Within MS-PBEl, tetragonal ordered Cd₀.₂₅Zn₀.₇₅Se in P-4m2, tetragonal ((110) in-plane biaxial strain of -1.5%) is found to have an atomic volume of 24.3 A^3/atom. Within DFT-PBEsol, ZrGeO4 in I41/amd is found to have a CBM effective mass of 0.57 m0. Within r2SCAN+rVV10, WV3S6Te2 in P3m1 is found to have a magnetic moment of 0.24 μB/atom. Within DFT-PBEsol, orthorhombic C1 Ge1 Si5 Sn1 in Pmm2, orthorhombic (+6.75% shear, axes [001] and [010]) is found to have a N(E) within ~0.2 eV of EF of 0.104 states/eV per atom, an E(ε) − E(0) of 17.11 meV atom⁻¹ and a shear stress τ of 4.250 GPa. orthorhombic As1 Cs1 Li2 in Pmmn, orthorhombic was studied in DFT (r2SCAN), where its CBM effective mass equals 0.27 m0. NiAs-type IrSn in P63/mmc (+1.5% biaxial strain in the (11-20) plane, other dimensions held) was studied in optB88-vdW, where its lowest optical phonon frequency at Γ (imaginary shown as negative) equals 84.96 1/cm. α-Si3N4 in P31c (+4.5% biaxial strain in the (11-20) plane) was studied in HSEsol, where its computed smallest valence-to-conduction band gap at the same k-point equals 5.835 eV. In experiments on unstrained Si3N4 (P31c), the optical gap is 5.6 eV (powder, diffuse reflectance edge). EuLaZnIn in Imm2 was studied in DFT (r2SCAN), where its atomic volume equals 29.0 A^3/atom. Within r2SCAN+D3(BJ), Ag2SnBr6 in R-3 (at 4 GPa) (remark: without LO-TO splitting) is found to have a highest phonon wavenumber at q = 0 (without LO–TO splitting) of 221 1/cm. monoclinic ordered SiSe₁.₅S₀.₅ in C2, monoclinic was studied in LAK, where its computed band gap equals 3.12 eV. Within SevenNet-0 (machine-learned potential), tetragonal Al4 Cu1 Zn1 in I4₁/amd, tetragonal is found to have an elastic stiffness c44 of 28.48 GPa, a VRH Poisson's ratio of 0.363, an aggregate compressional wave velocity VP of 5.387 km/s, an isotropic aggregate VS of 2.500 km/s and a Debye temperature derived from elastic moduli of 325.4 K. Within DFT (LDA), rhombohedral Cd2 S5 Se1 Zn4 in R3m, rhombohedral is found to have a ΔEf of -0.79 eV per atom. Within hybrid DFT (HSE06), trigonal C1 V1 W1 in P31m, trigonal (in the unit cell of TiWC) is found to have a N(E) within ~0.2 eV of EF of 0.389 states/eV per atom. tetragonal Nb2 Si2 W1 in P4/mbm, tetragonal was studied in DFT (r2SCAN), where its N(E) within ~0.2 eV of EF equals 0.522 states/eV per atom. Within DFT-PBEsol, In4AlAs4Sb in R3m is found to have a Voigt–Reuss–Hill shear modulus of 25.06 GPa, a Young's modulus (Voigt–Reuss–Hill average) of 65.17 GPa, an elastic stiffness c11 of 91.47 GPa, an elastic stiffness c12 of 39.00 GPa, an elastic stiffness c13 of 31.61 GPa and an elastic stiffness c33 of 102.1 GPa. orthorhombic Al1 As4 Ga2 In1 in Amm2, orthorhombic was studied in DD-r2SCANH, where its computed band gap equals 1.26 eV. monoclinic Al2 B2 Ga1 N5 in Cm, monoclinic (+1.8% shear, axes [001] and [010]) was studied in hybrid DFT (HSE06), where its computed smallest valence-to-conduction band gap at the same k-point equals 4.312 eV, its E(ε) − E(0) equals 1.633 meV atom⁻¹ and its shear stress τ equals 3.381 GPa. Within DFT-PBEsol, tetragonal Al2 N1 P1 in P-4m2, tetragonal (ε_[100] = -0.8%, uniaxial) is found to have a c-axis length of 4.903 Å, a mass density of 2.790 g/cc, a mean nearest-neighbor separation of 2.055 Å, a smallest first-neighbour distance of aluminum of 1.974 Å, a longest Al–X distance (X = first-shell neighbor) of 1.982 Å and a mean transverse normal strain of 0.282 %. Within HSE06+D3(BJ), trigonal Ge1 S4 Se6 Sn4 in P3m1, trigonal is found to have a computed band gap of 0.70 eV. cubic Hf1 In3 N4 in Pm-3m, cubic ((110) in-plane biaxial strain of +1.6%) was studied in hybrid DFT (HSE06), where its N(E) within ~0.2 eV of EF equals 0.237 states/eV per atom, its E(ε) − E(0) equals 4.233 meV atom⁻¹ and its mean in-plane normal stress in the tension-positive convention equals 3.774 GPa. gamma-InSe in R3m (-1% uniaxial strain along [1-100]) was studied in r2SCAN+D3(BJ), where its E(ε) − E(0) equals 0.556 meV atom⁻¹ and its σ_uniaxial (tensile > 0) equals -0.599 GPa. Pt2CdZn in P4/mmm was studied in LDA (VWN)+SOC, where its N(E) within ~0.2 eV of EF equals 0.227 states/eV per atom and its mean carrier speed at the Fermi energy equals 10.48 10⁵ m/s. trigonal Ca1 Mg5 P4 in P-3m1, trigonal was studied in SG4, where its atomic volume equals 20.0 A^3/atom. rhombohedral Mg1 S2 Se3 Zn4 in R3m, rhombohedral was studied in BLYP, where its atomic volume equals 24.4 A^3/atom. Ni3Si2 in R-3m was studied in DFT (LDA) (remark: doubtful: it includes the strain energy of another functional's geometry), where its ΔEf equals -0.56 eV per atom. As measured, Ni3Si2 (orthorhombic, Cmc21) has a formation enthalpy of -224 kJ/mol (298 K). ZrPd3Au2 in Cmmm was studied in DFT (r2SCAN), where its lowest optical phonon frequency at Γ (imaginary shown as negative) equals 81.49 1/cm. trigonal As3 Ga5 In1 P3 in P3m1, trigonal was studied in PET-MAD-S 1.6 (machine-learned potential), where its atomic volume equals 22.4 A^3/atom. Within Stillinger-Weber (force field), orthorhombic Hg3 S2 Te2 Zn1 in Pmm2, orthorhombic ((001) in-plane biaxial strain of -1.2%) (remark: without LO-TO splitting) is found to have a highest phonon wavenumber at q = 0 (without LO–TO splitting) of 416 1/cm. Within PET-OMat-S (machine-learned potential), orthorhombic Mo1 Ta1 W6 in Cmmm, orthorhombic is found to have a ΔEf of -0.05 eV per atom. Ti2MoS4Se2 in P-6m2 was studied in r2SCAN+D3(BJ), where its atomic volume equals 20.1 A^3/atom. Within WC, cubic La1 Pd1 Sb1 in F-43m, cubic is found to have an orientationally averaged effective hole mass (harmonic average) of 0.177 m0. Within optB88-vdW, monoclinic Mg1 Pb1 S2 in C2/m, monoclinic (remark: doubtful: it includes the strain energy of another functional's geometry) is found to have a ΔEf of -1.15 eV per atom.